First-principles data

Task: estimate the r2SCAN result for CsCrI3 (cesium chromium triiodide) (C2/c, no. 15).
Answer: max. atomic moment 3.69 Bohr magnetons, magnetization 0.00 T and energetic preference for ferromagnetism over the lowest-lying alternative ordering -8.5 meV per magnetic atom
Measurements on CsCrI3 (β, Pbcn) find an ordered moment of 3.16 μB (for Cr, 1.2 K, neutron diffraction).

Task: estimate the r2SCAN+rVV10 result for La2InSe4Br (C2/m).
Answer: net spin moment 0.00 μ_B/atom

Q: What does r2SCAN give for K3CoO4 (I-42m, no. 121)?
A: The calculated bandgap energy is 1.15 eV.

Q: What does r2SCAN give for Cs3MnH5 (I4/mcm)?
A: The net spin moment is 0.00 μ_B/atom.

Q: What does r2SCAN give for WNi4Be (C2/m, no. 12)?
A: The heat of formation is -0.06 eV atom⁻¹.

Task: estimate the r2SCAN result for NiAs-type chromium(II) selenide (P63/mmc, no. 194).
Answer: max. atomic moment 3.71 Bohr magnetons, magnetization 1.21 T, abs(P(EF)) 100 % and energetic preference for ferromagnetism over the lowest-lying alternative ordering 28.2 meV per magnetic atom
When it is measured, the ordered moment is 2.9 μB (powder, for Cr, in the basal plane, neutron diffraction).

Task: estimate the PBE result for TiGe2O6 (C2, no. 5).
Answer: calculated density 3.31 g cm⁻³, energy relative to the most stable decomposition products 14 meV atom⁻¹ and E_coh 5.56 eV atom⁻¹

Q: What does HSE06 give for NaCu2AlP2 (Ibam, no. 72)?
A: The calculated lowest direct bandgap is 2.17 eV.

Q: What does r2SCAN+rVV10 give for Ta3NiSe (P4/nmm, no. 129)?
A: The V/N is 17.2 Å³ per atom.

Task: estimate the PBEsol+DMFT at 600 K with a fixed double counting result for MnRhIr (P4mm, no. 99) (double counting: fixed, kelvin: 600).
Answer: magnetic-ion contribution to the states at the poorer edge of the DMFT gap (0 if there is no gap or a wide band sets it) 0.0 %

Q: What does r2SCAN+rVV10 give for TlAsO3 (P-31c, no. 163)?
A: The modulus of rigidity is 32 GPa and the elastic modulus (E) is 76 GPa.

Q: What does r2SCAN give for Mn2NiZn (Fm-3m, no. 225)?
A: The max. atomic moment is 3.72 Bohr magnetons, the magnetization is 1.82 T, the abs(P(EF)) is 23 % and the energetic preference for ferromagnetism over the lowest-lying alternative ordering is 52.6 meV per magnetic atom.

Task: estimate the r2SCAN result for Li4(PO4)F (P-1, no. 2).
Answer: heat of formation -2.69 eV atom⁻¹

Task: estimate the HSEsol result for RbScCl3 (P63/mmc, no. 194).
Answer: heat of formation -2.15 eV atom⁻¹

Task: estimate the PBE result for Mo2N (Pnnm).
Answer: modulus of rigidity 133 GPa and elastic modulus (E) 346 GPa
Experimentally, Mo2N (fcc, Fm-3m) has a Young's modulus of 401 GPa (film, nanoindentation).

Q: What does r2SCAN+U give for CsMnCl4 (P21/c, no. 14)?
A: The V/N is 29.5 Å³ per atom.